Calculated properties

As measured, unstrained CdS (F-43m) has a volume of 24.81 Å³/atom (diffraction). Calculations on zinc-blende CdS (F-43m, no. 216) (uniaxial strain ∥ [111]: -1.5%) with PET-OMAD-S (machine-learned potential) yield a volume of 25 Å³/atom.
With r²SCAN, we obtain for Hg4S3Te (P3m1, no. 156) a density of 7.535 g/cm³, a mean distance to the nearest neighbour of 2.594 Å, a lattice constant a of 4.302 Å, a lattice constant c of 14.11 Å and a mean distance from the Hg site to its 4 nearest neighbours of 2.643 Å.
When Li3BN2 (P42/mnm) at ambient pressure is measured, the volume is 9.45 Å³/atom (diffraction). With PET-OMat-S (machine-learned potential), we obtain for Li3BN2 (P42/mnm) (at 5 GPa) a volume of 9 Å³/atom.
With LDA, we obtain for TiRuSi (P-62m, no. 189) a theoretical band gap of 0.0 eV.
Experimentally, unstrained ZnTe (F-43m) has a band gap of 2.39 eV (2 K). Calculations on ZnTe (P6422, no. 181) (+2.4% (11-20) biaxial strain, out-of-plane dimension fixed) with DD-r2SCANH yield a theoretical band gap of 1.2 eV.
With HSEsol, we obtain for YAg2Zn2 (I4/mmm, no. 139) ((110) plane strained biaxially by -2.4%) a volume of 18 Å³/atom.
Calculations on Hf2ThO3I6 (Cm) with r2SCAN+D3(BJ) yield a volume of 26 Å³/atom.
With r2SCAN-L, we obtain for La2NiP2 (I4/mmm, no. 139) ((100) plane strained biaxially by -1.5%) a volume of 24 Å³/atom.
Calculations on Rb2Ca2SbBi (P4mm, no. 99) (uniaxial strain ∥ [100]: +3%) with r2SCAN+D4 yield a theoretical smallest direct gap of 1.730 eV.
Measurements on unstrained LiMgP (F-43m) find an optical gap of 2.43 eV (taken as a direct gap, at an unstated temperature). Calculations on LiMgP (F-43m, no. 216) (constrained to the LiMgAs lattice) with SCAN0 yield a theoretical band gap of 3.1 eV.
Calculations on Ba3NiO4 (R-3c) with GW (G0W0 from r2SCAN) yield a theoretical band gap of 2.8 eV.
With LAK, we obtain for TiTaCN (P31m, no. 157) an energy of formation of -0.8 eV/atom.